{"formula": "Ti2PdZn", "sg": "P4/mmm", "case": "-3% biaxial strain in the (001) plane, other dimensions held", "xc": "PBEsol", "remark": "without LO-TO splitting", "highest phonon wavenumber at q = 0 (without LO–TO splitting) [cm^-1]": 279}
{"formula": "Sn3Si7", "sg": "R3m", "xc": "GFN1-xTB (tight binding)", "remark": "without LO-TO splitting", "highest phonon wavenumber at q = 0 (without LO–TO splitting) [cm^-1]": 467}
{"formula": "fluorite CdF2", "sg": "Fm-3m", "case": "-1% biaxial strain in the (111) plane", "measured": "unstrained CdF2 (Fm-3m): highest zone-centre phonon 315 cm⁻¹ (300 K, Raman scattering)", "xc": "PBE", "remark": "without LO-TO splitting", "highest phonon wavenumber at q = 0 (without LO–TO splitting) [cm^-1]": 289}
{"formula": "Ga2AlP3", "sg": "P3m1", "xc": "r2SCAN", "remark": "without LO-TO splitting", "highest phonon wavenumber at q = 0 (without LO–TO splitting) [cm^-1]": 472}
{"formula": "cubic tungsten trioxide", "case": "-1% biaxial strain in the (110) plane", "xc": "PBE", "remark": "without LO-TO splitting", "highest phonon wavenumber at q = 0 (without LO–TO splitting) [cm^-1]": 602}
{"formula": "Ge5Si", "sg": "P-3m1", "case": "-3% biaxial strain in the (0001) plane, other dimensions held", "xc": "Tersoff (force field)", "remark": "without LO-TO splitting", "highest phonon wavenumber at q = 0 (without LO–TO splitting) [cm^-1]": 462}
{"formula": "AlBNAs", "sg": "P-6m2", "xc": "r²SCAN+D3(BJ)", "remark": "without LO-TO splitting", "highest phonon wavenumber at q = 0 (without LO–TO splitting) [cm^-1]": 964}
{"formula": "TlAlPAs", "sg": "P3m1", "xc": "PBE", "remark": "without LO-TO splitting", "highest phonon wavenumber at q = 0 (without LO–TO splitting) [cm^-1]": 360}
{"formula": "LaPb2", "sg": "P6/mmm", "xc": "PBE", "remark": "without LO-TO splitting", "highest phonon wavenumber at q = 0 (without LO–TO splitting) [cm^-1]": 83}
{"formula": "B2 cobalt aluminide", "sg": "Pm-3m", "case": "+1% uniaxial strain along [111]", "xc": "MACE-MPA-0 (machine-learned potential)", "remark": "without LO-TO splitting", "highest phonon wavenumber at q = 0 (without LO–TO splitting) [cm^-1]": 290}
{"formula": "cobalt chloride", "case": "two-dimensional structure, +0.75% uniaxial strain along a shortest lattice vector", "xc": "PW91", "remark": "without LO-TO splitting", "highest phonon wavenumber at q = 0 (without LO–TO splitting) [cm^-1]": 252}
{"formula": "cubic barium titanate", "sg": "Pm-3m", "case": "-2.4% uniaxial strain along [110]", "measured": "unstrained BaTiO3 (tetragonal perovskite, P4mm): highest zone-centre phonon 520 cm⁻¹ (powder, 300 K, Raman spectroscopy)", "xc": "PBE", "remark": "without LO-TO splitting", "highest phonon wavenumber at q = 0 (without LO–TO splitting) [cm^-1]": 475}
{"formula": "FeSeS", "sg": "Pmn21", "case": "+1.2% biaxial strain in the (100) plane", "xc": "PBEsol", "remark": "without LO-TO splitting", "highest phonon wavenumber at q = 0 (without LO–TO splitting) [cm^-1]": 397}
{"formula": "2H-SnS2", "sg": "P-3m1", "case": "+2.4% biaxial strain in the (0001) plane", "measured": "unstrained SnS2 (P-3m1): highest zone-centre phonon 339 cm⁻¹ (single crystal, room-temperature far-infrared reflectivity)", "xc": "PBE+D3(BJ)", "remark": "without LO-TO splitting", "highest phonon wavenumber at q = 0 (without LO–TO splitting) [cm^-1]": 316}
{"formula": "CdHgSnTe4", "sg": "I-4", "xc": "PET-OMat-S (machine-learned potential)", "remark": "without LO-TO splitting", "highest phonon wavenumber at q = 0 (without LO–TO splitting) [cm^-1]": 179}
{"formula": "vacancy-ordered double perovskite cesium tellurium chloride", "measured": "highest zone-centre phonon 286 cm⁻¹ (powder, Raman)", "xc": "LDA", "remark": "without LO-TO splitting", "highest phonon wavenumber at q = 0 (without LO–TO splitting) [cm^-1]": 282}